{"formula": "LiZnInSe3", "sg": "P1", "xc": "sX-LDA", "V/N [Å³ per atom]": 24.0}
{"formula": "In6PAs4Sb", "sg": "P3m1", "xc": "WC", "V/N [Å³ per atom]": 28.6}
{"formula": "Li2AuCu3", "sg": "P4/mmm", "xc": "DFT (r2SCAN)", "V/N [Å³ per atom]": 13.2}
{"formula": "Ga3AlN3As", "sg": "Pm", "xc": "DFT (r2SCAN)", "V/N [Å³ per atom]": 13.5}
{"formula": "MoNiCu2", "sg": "P4mm", "xc": "DFT-PBEsol", "V/N [Å³ per atom]": 12.1}
{"formula": "Li2HgSnSeTe3", "sg": "Cm", "case": "[010] axis strained uniaxially by +2.4%", "xc": "DFT (LDA)", "V/N [Å³ per atom]": 29.4}
{"formula": "ordered Sn0.375Si0.625", "sg": "P-43m", "xc": "vdW-DF-cx", "V/N [Å³ per atom]": 25.4}
{"formula": "CsCl-type InLa", "xc": "DFT (LDA)", "V/N [Å³ per atom]": 28.6}
{"formula": "Pb3Sn2S3Se2", "sg": "R3m", "case": "at 1 GPa", "xc": "hybrid DFT (HSE06)", "V/N [Å³ per atom]": 26.4}
{"formula": "ZrPtS2Se2", "sg": "Pm", "xc": "rVV10", "V/N [Å³ per atom]": 22.5}
{"formula": "BeHg2ZnS4", "sg": "P3m1", "xc": "DFT-PBEsol", "V/N [Å³ per atom]": 20.7}
{"formula": "CrCo2Al", "sg": "Fm-3m", "case": "(001) biaxial strain, ε = +2%", "xc": "hybrid DFT (HSE06)", "remark": "doubtful: the cell isn't fully relaxed", "V/N [Å³ per atom]": 12.9}
{"formula": "La3N2S", "sg": "C2/m", "xc": "DFT (r2SCAN)", "V/N [Å³ per atom]": 20.8}
{"formula": "ordered Sr2Sb0.5As0.5", "sg": "P4/mmm", "xc": "hybrid DFT (HSE06)", "V/N [Å³ per atom]": 37.0}
{"formula": "Ti2SnN", "sg": "P63/mmc", "xc": "MS-B86bl", "V/N [Å³ per atom]": 14.4}
{"formula": "CaWO4", "sg": "I41/a", "case": "at 12 GPa", "measured": "CaWO4 (I41/a) at ambient pressure: volume = 13.02 Å³/atom (298 K, diffraction)", "xc": "DFT-PBEsol", "V/N [Å³ per atom]": 11.4}